First-principles data

| compound | space group | case | theory | remark | result | experimental value |
|---|---|---|---|---|---|---|
| wurtzite aluminium phosphide | P6_3mc | - | GFN1-xTB (tight binding) | - | elastic constant C44 30.37 GPa | - |
| PdPtSi | P-62m | - | PET-OMat-S (machine-learned potential) | - | elastic constant C44 75.95 GPa; Poisson's ratio (Hill average) 0.374; longitudinal speed of sound in a polycrystal 4.568 km/s; transverse speed of sound in a polycrystal 2.051 km/s; elastic Debye temperature 280.9 K | - |
| trigonal tellurium | - | - | LDA | doubtful | elastic constant C44 49.86 GPa; Poisson's ratio (Hill average) 0.243; longitudinal speed of sound in a polycrystal 3.352 km/s; transverse speed of sound in a polycrystal 1.953 km/s; elastic Debye temperature 204.4 K | C44 = 30.94 GPa (trigonal, single crystal, 298 K), Poisson's ratio = 0.33 (hexagonal), longitudinal speed of sound = 2610 m/s (hexagonal, 293 K), transverse speed of sound = 1.41 km/s (polycrystal, 98% dense, ultrasonic pulse-echo), Debye temperature = 153 K (low-temperature value) |
| Li2Sr2Mg2O5 | P-3m1 | - | rigid-ion Morse (force field) | - | elastic constant C44 65.53 GPa | - |
| Cd2Zn3Se3Te2 | R3m | - | MACE-MPA-0 (machine-learned potential) | - | elastic constant C44 14.12 GPa; Poisson's ratio (Hill average) 0.328; longitudinal speed of sound in a polycrystal 3.533 km/s; transverse speed of sound in a polycrystal 1.789 km/s; elastic Debye temperature 195.0 K | - |
| HfMoCSi | R3m | - | SevenNet-l3i5 (machine-learned potential) | - | elastic constant C44 79.19 GPa; Poisson's ratio (Hill average) 0.333; longitudinal speed of sound in a polycrystal 5.530 km/s; transverse speed of sound in a polycrystal 2.768 km/s; elastic Debye temperature 380.3 K | - |
| CuNa2SbI6 | P4/m | - | PET-MAD-S 1.6 (machine-learned potential) | - | elastic constant C44 7.49 GPa; Poisson's ratio (Hill average) 0.372; longitudinal speed of sound in a polycrystal 2.714 km/s; transverse speed of sound in a polycrystal 1.224 km/s; elastic Debye temperature 123.8 K | - |
| GaVCSi | P3m1 | - | PET-OMat-S (machine-learned potential) | - | elastic constant C44 23.45 GPa; Poisson's ratio (Hill average) 0.415; longitudinal speed of sound in a polycrystal 5.435 km/s; transverse speed of sound in a polycrystal 2.075 km/s; elastic Debye temperature 283.7 K | - |
| GaAlNP | P3m1 | - | PBEsol | - | elastic constant C44 48.51 GPa | - |
| ordered Sn0.3Ge0.4Si0.3 | R3m | - | PET-OMat-S (machine-learned potential) | - | elastic constant C44 31.94 GPa; Poisson's ratio (Hill average) 0.232; Vickers hardness (empirical estimate) 5.289 GPa; longitudinal speed of sound in a polycrystal 4.670 km/s; transverse speed of sound in a polycrystal 2.759 km/s; elastic Debye temperature 305.7 K | - |
| tantalum metal (Ta) | Im-3m | - | r²SCAN | - | elastic constant C44 77.59 GPa; Poisson's ratio (Hill average) 0.352; longitudinal speed of sound in a polycrystal 4.197 km/s; transverse speed of sound in a polycrystal 2.005 km/s; elastic Debye temperature 255.6 K | C44 = 82 GPa (single crystal, 300 K), Poisson's ratio = 0.342 (bcc, 298 K), longitudinal speed of sound = 4159 m/s (293 K), transverse speed of sound = 2.03 km/s, Debye temperature = 240 K (low-temperature value) |
| PtSn | Pm-3m | on the lattice of CoSn | r²SCAN | - | elastic constant C44 66.56 GPa; Poisson's ratio (Hill average) 0.466 | - |
| ordered Ta0.5Nb0.5Ru | P4/mmm | - | PET-OMat-S (machine-learned potential) | - | elastic constant C44 68.56 GPa; Poisson's ratio (Hill average) 0.350; longitudinal speed of sound in a polycrystal 5.160 km/s; transverse speed of sound in a polycrystal 2.477 km/s; elastic Debye temperature 327.9 K | - |
| BaNbAsO6 | P312 | - | MACE-MPA-0 (machine-learned potential) | - | elastic constant C44 31.35 GPa; Poisson's ratio (Hill average) 0.312; longitudinal speed of sound in a polycrystal 5.398 km/s; transverse speed of sound in a polycrystal 2.819 km/s; elastic Debye temperature 377.7 K | - |
| TaSiC2 | P3m1 | - | MACE-MPA-0 (machine-learned potential) | - | elastic constant C44 5.63 GPa; Poisson's ratio (Hill average) 0.412; longitudinal speed of sound in a polycrystal 5.496 km/s; transverse speed of sound in a polycrystal 2.127 km/s; elastic Debye temperature 311.2 K | - |
| ordered AlSb0.5P0.5 | R3m | - | MACE-MPA-0+D3(BJ) (machine-learned potential) | - | elastic constant C44 27.90 GPa | - |
| Zr3CN2 | P-3m1 | - | MACE-MPA-0 (machine-learned potential) | - | elastic constant C44 174.7 GPa; Poisson's ratio (Hill average) 0.242; longitudinal speed of sound in a polycrystal 8.258 km/s; transverse speed of sound in a polycrystal 4.820 km/s; elastic Debye temperature 686.1 K | - |
| In4AlAs5 | R3m | - | MACE-MPA-0 (machine-learned potential) | - | elastic constant C44 18.94 GPa | - |
| Co3PdFe2 | P3m1 | - | MACE-MPA-0 (machine-learned potential) | - | elastic constant C44 50.98 GPa; Poisson's ratio (Hill average) 0.342; longitudinal speed of sound in a polycrystal 5.371 km/s; transverse speed of sound in a polycrystal 2.631 km/s; elastic Debye temperature 380.7 K | - |
| MgCuZn2O4 | P-42m | - | SevenNet-0 (machine-learned potential) | - | elastic constant C44 49.53 GPa | - |
| L12 PtNi3 | Pm-3m | - | PBEsol | - | elastic constant C44 142.1 GPa; largest spin moment on one atom 0.679 μB; Poisson's ratio (Hill average) 0.311; longitudinal speed of sound in a polycrystal 5.311 km/s; transverse speed of sound in a polycrystal 2.784 km/s; elastic Debye temperature 408.8 K | - |
| GeSn3S7Te | R3m | - | SevenNet-0 (machine-learned potential) | - | elastic constant C44 15.78 GPa; Poisson's ratio (Hill average) 0.295; longitudinal speed of sound in a polycrystal 3.573 km/s; transverse speed of sound in a polycrystal 1.927 km/s; elastic Debye temperature 220.4 K | - |
| alpha-quartz SiO2 | P3121 | - | CHGNet 0.3.0 (machine-learned potential) | - | elastic constant C44 43.40 GPa; Poisson's ratio (Hill average) 0.172; longitudinal speed of sound in a polycrystal 6.297 km/s; transverse speed of sound in a polycrystal 3.962 km/s; elastic Debye temperature 541.1 K | C44 = 57 GPa (trigonal, single crystal), Poisson's ratio = 0.08 (α-quartz, isotropic average), longitudinal speed of sound = 6.06 km/s (quartz), transverse speed of sound = 4.09 km/s (295 K, Voigt-Reuss-Hill average of measured elastic constants), Debye temperature = 570 K (α-quartz, 298 K, from elastic constants) |
| In3P2Sb | P3m1 | - | LDA | - | elastic constant C44 24.38 GPa; Poisson's ratio (Hill average) 0.301; Vickers hardness (empirical estimate) 4.127 GPa; longitudinal speed of sound in a polycrystal 4.265 km/s; transverse speed of sound in a polycrystal 2.275 km/s; elastic Debye temperature 250.1 K | - |
| ordered In0.5Ga0.5Te | P4/mmm | - | PET-MAD-S 1.6 (machine-learned potential) | - | elastic constant C44 17.80 GPa | - |
| HgZn3S2Se2 | P3m1 | - | Stillinger-Weber (force field) | - | elastic constant C44 24.74 GPa; Poisson's ratio (Hill average) 0.334; longitudinal speed of sound in a polycrystal 4.431 km/s; transverse speed of sound in a polycrystal 2.214 km/s; elastic Debye temperature 261.7 K | - |
| NbN | Fm-3m | - | PBE | - | elastic constant C44 80.68 GPa; Poisson's ratio (Hill average) 0.311; longitudinal speed of sound in a polycrystal 7.717 km/s; transverse speed of sound in a polycrystal 4.041 km/s; elastic Debye temperature 610.4 K | C44 = 117 GPa (295 K, neutron scattering), Poisson's ratio = 0.26 (sound velocity), Debye temperature = 363 K (calorimetric, heat capacity); NbN (hexagonal epsilon-NbN, P63/mmc): longitudinal speed of sound = 8.77 km/s (ceramic, 300 K, ultrasonic interferometry), transverse speed of sound = 4.91 km/s (ceramic, 300 K, ultrasonic interferometry) |
| hexagonal Gd2O3 | P-3m1 | - | PET-OMat-S (machine-learned potential) | - | elastic constant C44 67.59 GPa | - |
| CdMnSe2 | R3m | - | PET-OMat-S (machine-learned potential) | not the ground state | elastic constant C44 11.41 GPa; Poisson's ratio (Hill average) 0.371; longitudinal speed of sound in a polycrystal 3.588 km/s; transverse speed of sound in a polycrystal 1.622 km/s; elastic Debye temperature 179.9 K | - |
| fcc tin | - | - | PBE+D3(BJ) | - | elastic constant C44 18.43 GPa | - |
| Hf3CrN4 | Pm-3m | - | r²SCAN | - | elastic constant C44 152.4 GPa; largest spin moment on one atom 3.361 μB; Poisson's ratio (Hill average) 0.229; longitudinal speed of sound in a polycrystal 6.504 km/s; transverse speed of sound in a polycrystal 3.857 km/s; elastic Debye temperature 569.8 K | - |
| TaNbB2 | R-3m | - | MACE-MPA-0 (machine-learned potential) | - | elastic constant C44 241.6 GPa; Poisson's ratio (Hill average) 0.228; longitudinal speed of sound in a polycrystal 7.357 km/s; transverse speed of sound in a polycrystal 4.367 km/s; elastic Debye temperature 625.4 K | - |